Simulation summary

According to LDA, the cesium beryllium fluoride CsBeF3 in P212121 (remark: doubtful: it includes the strain energy of another functional's geometry) has a formation energy from the elements of -3.31 eV per atom.

According to AM05, a (10-10)-oriented surface of titanium copper silicide Ti3Cu4Si2 in P-62m (15.7 Å slab) has a density of states within about 0.2 eV of the Fermi energy of 0.571 states/eV per atom.

According to r2SCAN+D3(BJ), a 2D form of MnS2O6F2 in P-3 (2-layer slab) has a maximum local spin moment of 4.445 μB.

At the DD-r2SCANH level, a substitutional cadmium impurity at the mercury site (CdHg) in silver mercury iodide Ag2HgI4 in P-42m (doped with 16.7% cadmium) shows a calculated largest gap near EF of 2.893 eV and a calculated gap between the highest occupied and lowest unoccupied levels of 2.893 eV. Experiment gives Ag2HgI4 (I-4) a band gap of 2.45 eV (nanostructure, diffuse reflectance).

At the r2SCAN+D3(BJ)-ATM+SOC level, Ga2In3PSb4 in R3m shows a density of states within about 0.2 eV of the Fermi energy of 0.058 states/eV per atom.

According to WC, GeSi2(110) surface in I41/amd (H-passivated thin film, t = 5.5 Å) (remark: doubtful: the cells may differ in a second way, such as a distortion that only some of them made, so their differences needn't come from the stated change) has an IP of 5.26 eV.

At the rVV10 level, a substitutional silver impurity at the germanium site (AgGe) in orthorhombic CuGeO3 (substitution level 1/8) (remark: not the ground state) shows a calculated gap between the highest occupied and lowest unoccupied levels of 0.070 eV.

At the r²SCAN level, a substitutional iron impurity at the zinc site (FeZn) in Zn2SiO4-II (substitution level 1/12) shows a net spin magnetic moment per cell of 4 μB and a maximum local spin moment of 3.427 μB.

At the HSE06 level, a (101)-oriented surface of zirconium telluride Zr5Te4 in I4/m (10.8 Å slab) shows an E_vac − EF of 3.38 eV.

According to MS0, the lithium yttrium lutetium sulfide Li2YLuS4 in I-4m2 has a calculated bandgap energy of 2.57 eV.

According to LAK, a neutral Os interstitial in NbOsSb in F-43m (24-atom cell) (remark: doubtful: the moment doesn't fit the electron count, so bands are partly filled on this k-mesh) has a calculated largest gap near EF of 0.416 eV and a calculated gap between the highest occupied and lowest unoccupied levels of 0.000 eV.

At the r²SCAN level, a substitutional niobium impurity at the tungsten site (NbW) in B2 W0.5Mo0.5 (doped with 6.25% niobium) shows a density of states within about 0.4 eV of the Fermi energy of 0.468 states/eV per atom.

At the PBEsol level, L-Mg2NF(110) surface (5.9 Å slab) shows an IP of 3.91 eV.

According to BEEF-vdW, a (010)-oriented surface of barium lanthanum copper sulfide BaLaCuS3 in P21/m (4.1 Å slab) (remark: doubtful: the result may have an error that comes from the set-up or the analysis) has a calculated bandgap energy of 1.48 eV.

According to MN15, Cd substituting for Sc in delafossite ScCuO2 in R-3m (1 in 13) has a calculated largest gap near EF of 3.935 eV, a net spin magnetic moment per cell of 1 μB and a maximum local spin moment of 0.158 μB. When undoped ScCuO2 (3-layer polytype, R-3m) is measured, the optical gap is 3.88 eV (powder, UV-vis absorption spectra).

According to PBEsol, a neutral Fe-on-Co antisite (14-fold site) in FeCoAl in P3m1 (36-atom cell, from the pure elements) has a formation energy E_f of 0.41 eV.

According to r²SCAN, intermetallic Sr2Cu3Al6(10-10) surface in P-62m (6.7 Å slab) has a calculated bandgap energy of 0.00 eV.

At the HSE06 level, a neutral Sn vacancy (site 1 of 2) in CuGaSn3O8 in Cm (26-atom cell) shows a density of states within about 0.4 eV of the Fermi energy of 0.006 states/eV per atom.

At the HSE06 level, intermetallic CaMg2Rh(010) surface in Pnma (3.9 Å slab) shows a calculated bandgap energy of 0.00 eV.

At the r2SCAN+rVV10 level, a substitutional nickel impurity at the copper site (NiCu) in hexagonal β-CuCNS (substitution level 1/8) shows a substitutional energy of 0.48 eV.

At the rVV10+SOC level, a 2D form of UO2F2 in R-3m (3-layer slab) shows a cleavage energy of 0.27 J m⁻².

According to GAM, a substitutional tellurium impurity at the titanium site (TeTi) in antiferrodistortive TiSrO3 (substitution level 1/8) has a substitutional energy of 6.76 eV.

At the r²SCAN level, Sn4Ge4SeTe7 in P1 shows a lattice constant a of 4.307 Å, a unit cell dimension b of 7.500 Å and a cell parameter along the c axis of 15.23 Å.

At the PBEsol level, Rb3K2CuP2 in R-3m (remark: doubtful) shows a mean electronic dielectric constant ε∞ of 6.142 and a directionally averaged long-wavelength refractive index of 2.478.